How well do first-principles methods describe NaGdO2 (I41/amd)?

### Néel temperature
| source | value | notes |
|---|---|---|
| experiment | 2.4 K | - |
| r²SCAN | 8.9 K | calculated |

### Lattice constant a
| source | value | notes |
|---|---|---|
| experiment | 4.66 Å | tetragonal α-LiFeO2 structure |
| experiment | 4.661 Å | diffraction |
| GGA-PBE | 4.677 Å | calculated |

### Lattice constant c
| source | value | notes |
|---|---|---|
| experiment | 10.52 Å | tetragonal α-LiFeO2 structure |
| experiment | 10.519 Å | diffraction |
| experiment | 10.53 Å | α-LiFeO2 type |
| GGA-PBE | 10.62 Å | calculated |

### Volume
| source | value | notes |
|---|---|---|
| experiment | 14.28 Å³/atom | diffraction |
| GGA-PBE | 14.54 Å³/atom | calculated |
| MACE-MPA-0 (machine-learned potential) | 14.59 Å³/atom | calculated |
| r²SCAN | 14.16 Å³/atom | calculated |
| PET-OMat-S (machine-learned potential) | 14.51 Å³/atom | calculated |
| PBEsol+U | 14.1 Å³/atom | calculated |
| SevenNet-l3i5 (machine-learned potential) | 14.55 Å³/atom | calculated |